crystal	space group	system	functional	remark	volume [A^3/atom]	experiment
Zn2In3MnS8	R-3m, rhombohedral	-	LDA	doubtful	19.4	-
TiMoCN	R3m, rhombohedral	-	PBEsol	-	9.8	-
Hg4Sn4PNAs6	P1, triclinic	-	PBEsol	-	25.9	-
HfSnS2Te2	Imma, orthorhombic	+2.4% biaxial strain in the (001) plane	rev-vdW-DF2	-	28.8	-
Fr3RbCu4	Pmmm	-0.5% biaxial strain in the (001) plane	r2SCAN0	-	42.0	-
Al2TaC2	Immm, orthorhombic	at 3 GPa	PBEsol	-	11.6	-
AsS2	C2, monoclinic	-	PET-MAD-S 1.6+D3(BJ) (machine-learned potential)	-	23.8	-
BaCdTiSe4	P2_1/m, monoclinic	-1% biaxial strain in the (100) plane	r2SCAN	-	29.0	-
Ca2Co3Au	R-3m, rhombohedral	-	LDA	-	15.4	-
MnAu4	C2/m, monoclinic	-	PBEsol	not the ground state	16.4	-
NbMo3Se6Te2	Cm	-	rev-vdW-DF2	-	22.1	-
Ir3Ga	Fm-3m, cubic	-	PET-OMat-S (machine-learned potential)	-	14.9	-
Mg3Hg2SeTe4	R3m, rhombohedral	-	HSE06	-	32.9	-
LaAu2ScO4	C2/m, monoclinic	-	optPBE-vdW	-	17.0	-
La2PdAs2	P6_3/mmc, hexagonal	at 1.5 GPa	r2SCAN-L	-	24.9	-
HgTcF6	C2/m, monoclinic	-	rev-vdW-DF2	doubtful: two programs disagree under rev-vdW-DF2	15.4	-
Sc4GeSe3	Cmmm, orthorhombic	-	HSE06	-	20.5	-
Y4Hf3Zr3O18	Cm	at 7.5 GPa	BEEF-vdW	-	13.8	-
Pb2SiC	R3m, rhombohedral	at 1.5 GPa	HISS	-	20.8	-
Cs2K2HgSb2	R-3m, rhombohedral	-	LDA	-	44.5	-
Mg2PbHg4Se7	R3m, rhombohedral	at 1 GPa	r2SCAN	-	29.3	-
AgFeS2	P6_3/mmc, hexagonal	-	MACE-MPA-0 (machine-learned potential)	-	17.1	AgFeS2 (I-42d): volume 20.04 Å³/atom (diffraction)
Cd2Mg4S5Se	P3m1, trigonal	-	PET-MAD-S 1.6 (machine-learned potential)	-	24.1	-
CuTa2O6	P4_2/mnm, tetragonal	-1.5% uniaxial strain along [110]	PBEsol	-	11.3	-